DFT results

CsAgF6 (cesium silver fluoride) in R-3 by r²SCAN+rVV10+SOC (remark: doubtful) => harmonic mean of the directional hole effective masses 4.689 m₀
intermetallic Fe2Pt3Pd7 in C2/m by GGA-PBEsol => formation enthalpy -0.10 eV per atom
Mg2GaVO6 (magnesium gallium vanadium oxide) in R3 by SevenNet-l3i5 (machine-learned potential) => average volume per atom 10.4 Å³/atom
ilmenite-type MgGeO3 in R-3, [0001] axis strained by +1%, remaining dimensions unchanged by r²SCAN => effective mass of electrons 0.35 m₀
LaAlC (lanthanum aluminum carbide) in Cmcm by GGA-PBEsol (remark: without LO-TO splitting) => maximum zone-center phonon frequency (no LO-TO splitting) 554 cm-1
B2 LuZn in Pm-3m, biaxial ε∥ = -2.4%, (001) plane by r²SCAN => density ρ 9.829 g/cm3, avg. NN distance rNN 2.978 angstrom, minimum distance from Zn to its nearest neighbors 2.978 angstrom, maximum distance from Zn to its first-shell neighbors 2.978 angstrom
ordered Si2.5Ge1.5C in Cm, external pressure of 3 GPa by r²SCAN => average volume per atom 16.1 Å³/atom
intermetallic CoCu in Pm-3m by DFT-LDA => total magnetic moment per atom 0.75 μB/atom
Zr3S2Se2Te2 in P3m1, P3m1 configuration, 17% heteroatomic pairs by DFT-LDA => density of states within about 0.4 eV of the Fermi energy 0.304 states/eV per atom
intermetallic Ba4Sr3MgSn4 in Pm by PET-OMat-S (machine-learned potential) => polycrystalline shear modulus in the Voigt-Reuss-Hill approximation 15.49 GPa, isotropic Young's modulus in the Voigt–Reuss–Hill (VRH) scheme 38.15 GPa, isotropic Poisson ratio (VRH) 0.231, polycrystalline longitudinal sound velocity 3.117 km s⁻¹, transverse elastic wave velocity in the polycrystal 1.843 km s⁻¹, Debye temperature (elastic) 178.1 K
velikite (Cu2HgSnS4) by r²SCAN => R at 589 nm 26.65 %, refractive index n (λ = 589 nm) 2.764, imaginary refractive index (589 nm) 0.952, refractive index n (λ = 193 nm) 2.191, imaginary refractive index (193 nm) 1.569
B2 NiGa in Pm-3m by r²SCAN => density of states within about 0.2 eV of the Fermi energy 0.415 states/eV per atom, Fermi velocity averaged over the Fermi surface 7.179 10⁵ m/s
ordered Y3Sc0.5In0.5N4 in P2/m by r²SCAN => harmonic mean of the directional hole effective masses 0.492 m₀
intermetallic Mn7Pd9 in I4/mmm, external pressure of 12 GPa by BEEF-vdW (remark: not the ground state) => computed energy band gap 0.00 eV
C4H8N10O8 in P-1 by PET-OMat-S+D3(BJ) (machine-learned potential) (remark: doubtful: it relaxed to a cell whose proportions differ from the given one's by over 8%) => average volume per atom 10.1 Å³/atom [measured: volume = 9.79 Å³/atom (296 K, diffraction)]
intermetallic Sc6AlSn in P4/mmm, [001], [100] shear strain component = +1.5% by GGA-PBEsol => density of states within about 0.2 eV of the Fermi energy 1.640 states/eV per atom, strain-induced change in total energy 0.784 meV atom⁻¹, stress in shear 0.772 GPa